Simulation summary

Compound, Symmetry, Case, observed, Theory, Remark, Volume [Å³ per atom]
orthorhombic Se2 Sn1, "Ibam, No. 72", under uniaxial strain of +1% in the [100] direction, unstrained Se2 Sn1 (P-3m1): volume = 25.73 Å³/atom (diffraction), PET-OMAD-S+D3(BJ) (machine-learned potential), -, 28
La2RuAlO6, I4/m, -, -, GGA-PBEsol, -, 11
trigonal Cu1 Ga1 S1 Se1, "P3m1, No. 156", under uniaxial strain of -0.75% in the [0001] direction, -, PET-MAD-S 1.6 (machine-learned potential), -, 21
monoclinic Cd2 Ga1 In1 O8 Sc2, "C2/m, No. 12", -, -, GGA-PBE, -, 13
wurtzite AlN, "P6₃mc, No. 186", under uniaxial strain of +2.4% in the [112̄0] direction, unstrained AlN (P63mc): volume = 10.43 Å³/atom (diffraction), MEAM (force field), -, 10
Li2SbBiO6, R3, -, -, AM05, -, 12
V2STe2, P-6m2, no spin, -, GGA-PBEsol, -, 21
Lu4PdGe8, Pmm2, at 2.5 GPa, -, CHGNet 0.3.0 (machine-learned potential), -, 19
monoclinic Al4 Cu3 Ni1 Ti4, "Pm, No. 6", -1.5% (001) biaxial strain, -, GGA-PBE, -, 14
tetragonal Hf1 O4 Zr1, "P4̄m2, No. 115", +0.5% (001) biaxial strain, -, GGA-PBEsol, -, 11
hexagonal Mn2 Se1 Te1, "P6̄m2, No. 187", -, -, optB88-vdW, -, 21
tetragonal Ge1 Pb3 S4, "P4/mmm, No. 123", -, -, r²SCAN, -, 25
Cs2AuGaI6, P4/mmm, -, -, r²SCAN, -, 40
Al3O4, Imma, at 3 GPa, -, r²SCAN, -, 9
orthorhombic Ba2 Nb1 O6 Sc1, "Pmm2, No. 25", -, -, MACE-MPA-0+D3(BJ) (machine-learned potential), -, 14
α-GeTe, R3m, +1.6% biaxial strain in the (11-20) plane, unstrained GeTe (Fm-3m): volume = 27.16 Å³/atom (diffraction), GGA-PBEsol, -, 27
VTiSi, F-43m, -, -, r²SCAN, doubtful, 18
orthorhombic C1 N2 Ti3, "Immm, No. 71", -1.2% (010) biaxial strain, -, r²SCAN, -, 10
Mg2TiGeO6, R3, at 10 GPa, -, GGA-PBEsol, -, 9
rhombohedral N3 P2 Y5, "R3̄m, No. 166", -, -, PET-OMat-S (machine-learned potential), -, 18
θ-Al₂O₃, "C2/m, No. 12", -0.8% (001) biaxial strain, unstrained Al2O3 (C2/m): volume = 9.37 Å³/atom (diffraction), GGA-PBE, -, 9
MnWCoNi, Fmmm, -, -, r²SCAN, -, 12
rhombohedral C4 Nb1 Zr3, "R3̄m, No. 166", -, -, MACE-MPA-0 (machine-learned potential), -, 13
tetragonal Hf1 Se4 Zr1, "I4̄m2, No. 119", under 1.5 GPa, -, GGA-PBE, -, 26